Formula, Symmetry, System, experiment, Theory, Remark, Result
Ti2CrN3, #71, "Ti-site Bi, doped with 25% bismuth", -, DFT (PBEsol), -, unit cell dimension a 3.085 Å; lattice parameter b 4.345 Å; lattice parameter c 9.194 Å; average distance from the dopant site to its 6 nearest neighbors 2.336 Å; ΔV_atom/V_atom 14.19 %
Ta2W2CN, P2/m, -, -, DFT (PBEsol), -, unit cell dimension a 4.727 Å; lattice parameter b 3.056 Å; lattice parameter c 5.318 Å
TiMoS2Se2, #156, "Se-site As (next to 3 Ti), 1 in every 8 substituted", -, r²SCAN+D3(BJ), -, unit cell dimension a 3.300 Å; lattice parameter c 12.48 Å; average distance from the dopant site to its 3 nearest neighbors 2.637 Å; ΔV_atom/V_atom -0.780 %
NbP, #109, -, "a = 3.334, c = 11.378 Å (β, NbAs type), density = 6.54 g/cm³ (β, X-ray)", DFT (r2SCAN), -, unit cell dimension a 3.336 Å; lattice parameter c 11.45 Å; mass per unit volume 6.457 g/cm³; average nearest-neighbor distance ⟨d_NN⟩ 2.539 Å; mean separation ⟨d⟩ between niobium and its 6 closest neighbors 2.541 Å
CaMnO3, #62, -, "a = 7.465 Å (perovskite, pseudocubic doubled cell, 90% of Mn is Mn4+, on the paper's own axes)", DFT (PBE), not the ground state, unit cell dimension a 5.353 Å; lattice parameter b 7.498 Å; lattice parameter c 5.286 Å; mass per unit volume 4.477 g/cm³; average nearest-neighbor distance ⟨d_NN⟩ 2.001 Å; shortest interatomic contact 1.918 Å
Li2GaAlO4, C2/m, -, -, DFT (PBEsol), -, unit cell dimension a 9.682 Å; lattice parameter b 2.858 Å; lattice parameter c 4.964 Å; mass per unit volume 4.283 g/cm³; average nearest-neighbor distance ⟨d_NN⟩ 1.976 Å; β (conventional cell) 99.75 deg
In4SbAs3, P-42m, "Se substituting for As (site 1 of 2), under +3% of biaxial strain in the (001) plane, 8.33% Se", -, DFT (PBEsol), -, unit cell dimension a 6.370 Å; lattice parameter c 6.039 Å; average distance from the dopant site to its 4 nearest neighbors 2.787 Å; ΔV_atom/V_atom 0.605 %
Cd2Hg2SeTe3, R3m, -, -, DFT (r2SCAN), -, unit cell dimension a 4.582 Å; lattice parameter c 44.67 Å; mass per unit volume 6.673 g/cm³; average nearest-neighbor distance ⟨d_NN⟩ 2.772 Å; shortest interatomic contact 2.651 Å
LaTe3, Cmcm, -, "a = 4.405, c = 4.42 Å (on the paper's own axes), density = 6.88 g/cm³ (orthorhombic (pseudotetragonal))", PBE+D3(BJ), -, unit cell dimension a 4.385 Å; lattice parameter b 26.04 Å; lattice parameter c 4.362 Å; mass per unit volume 6.958 g/cm³; average nearest-neighbor distance ⟨d_NN⟩ 3.161 Å; mean interlayer distance 13.02 Å
GaSb, #160, with -1.5% equibiaxial strain applied parallel to (111), -, DFT (PBE), -, unit cell dimension a 4.328 Å; lattice parameter c 10.84 Å
SnSi5C6, #156, "C-site N (site 1 of 6), 1 in every 18 substituted", -, DFT (PBE), -, unit cell dimension a 3.174 Å; lattice parameter c 15.62 Å; average distance from the dopant site to its 4 nearest neighbors 1.951 Å; ΔV_atom/V_atom -0.504 %
FeNiB2, #31, -, -, DFT (PBE), -, unit cell dimension a 3.072 Å; lattice parameter b 5.201 Å; lattice parameter c 3.963 Å; mass per unit volume 7.140 g/cm³; average nearest-neighbor distance ⟨d_NN⟩ 1.967 Å; mean separation ⟨d⟩ between nickel and its 7 closest neighbors 2.167 Å
A15 V3Ir, -, -, a = 4.788 Å (A15), DFT-LDA, -, unit cell dimension a 4.698 Å
D019 ZrNi3, -, -, "a = 5.327, c = 4.321 Å (diffraction)", DFT (r2SCAN), -, unit cell dimension a 5.268 Å; lattice parameter c 4.267 Å
ordered W0.75Mo0.25S2, #187, "Mo-site Sc, 1 in every 4 substituted", -, r²SCAN+D3(BJ), -, unit cell dimension a 3.193 Å; lattice parameter c 24.61 Å; average distance from the dopant site to its 6 nearest neighbors 2.477 Å; ΔV_atom/V_atom 0.863 %
CdZnSnO4, #74, -, -, DFT (PBEsol), -, unit cell dimension a 6.171 Å; lattice parameter b 6.415 Å; lattice parameter c 9.070 Å
ordered PtS0.2SeTe0.8, #8, "Pt-site Sb (next to 2 Se and 4 Te), doped with 10% antimony", -, PBE+D3(BJ), -, unit cell dimension a 33.64 Å; lattice parameter b 3.882 Å; lattice parameter c 5.047 Å; average distance from the dopant site to its 6 nearest neighbors 2.876 Å; ΔV_atom/V_atom 3.015 %
ordered GeS0.5Se0.5, #26, -, -, rVV10, -, unit cell dimension a 3.832 Å; lattice parameter b 4.480 Å; lattice parameter c 11.00 Å; mass per unit volume 4.508 g/cm³; average nearest-neighbor distance ⟨d_NN⟩ 2.514 Å; mean interlayer distance 5.499 Å
Sn3Ge4Si5, #156, "Sn-site Ga (next to 3 Si and 1 Sn), doped with 16.7% gallium", -, DFT (PBEsol), -, unit cell dimension a 4.034 Å; lattice parameter c 20.29 Å; average distance from the dopant site to its 4 nearest neighbors 2.498 Å; ΔV_atom/V_atom -1.781 %
WMo2S6, #8, "Mo-site vanadium (site 2 of 2), 1 in every 6 substituted", -, PBE+D3(BJ), -, unit cell dimension a 11.92 Å; lattice parameter b 3.162 Å; lattice parameter c 9.374 Å; average distance from the dopant site to its 6 nearest neighbors 2.347 Å; ΔV_atom/V_atom -1.532 %
ordered Sn0.375Si0.625, #160, "Sn-site Sb (site 1 of 3), 16.7% Sb-doped, under +1.6% (0001) epitaxial strain", -, DFT-LDA, -, unit cell dimension a 4.182 Å; lattice parameter c 39.82 Å; average distance from the dopant site to its 4 nearest neighbors 2.650 Å; ΔV_atom/V_atom -0.485 %
mitrofanovite Pt3Te4, -, "Te-site Cl (site 2 of 2), 1 in every 16 substituted", -, PBE+D3(BJ), -, unit cell dimension a 3.985 Å; lattice parameter c 34.95 Å; average distance from the dopant site to its 3 nearest neighbors 2.689 Å; ΔV_atom/V_atom -0.490 %
S, #154, "substitutional Se, 1 in every 27 substituted", -, DFT (PBE), -, unit cell dimension a 4.954 Å; lattice parameter c 4.444 Å; average distance from the dopant site to its 2 nearest neighbors 2.234 Å; ΔV_atom/V_atom -0.031 %
WN, #194, "W-site Nb (site 2 of 2), 1 in every 16 substituted", -, DFT (r2SCAN), -, unit cell dimension a 2.842 Å; lattice parameter c 11.60 Å; average distance from the dopant site to its 6 nearest neighbors 2.261 Å; ΔV_atom/V_atom 0.400 %